Simulation summary

HSE06 run on ScOs2 [P63/mmc] finished: site-resolved spin magnetic moment of Os = 0.21 μ_B
r²SCAN0 run on orthorhombic perovskite NaOsO3 finished: site-resolved spin magnetic moment of Os = 1.31 μ_B; vs observed: ordered moment = 1 μB (perovskite, for Os)
PBE run on C14 LaOs2 finished: site-resolved spin magnetic moment of Os = 0.00 μ_B
LAK run on OsO2 [P42/mnm] finished: site-resolved spin magnetic moment of Os = 0.91 μ_B
PBEsol run on CsOs2O6 [Fd-3m] finished: site-resolved spin magnetic moment of Os = 0.00 μ_B
r²SCAN run on C14 YOs2 [P63/mmc] finished: site-resolved spin magnetic moment of Os = 0.00 μ_B
r²SCANh run on RbOs2O6 [Fd-3m, no. 227] finished: site-resolved spin magnetic moment of Os = 0.88 μ_B
rev-vdW-DF2 run on LiCa3OsO6 [R-3c, no. 167] finished: site-resolved spin magnetic moment of Os = 1.20 μ_B; vs observed: ordered moment = 2.2 μB (for Os, neutron powder diffraction)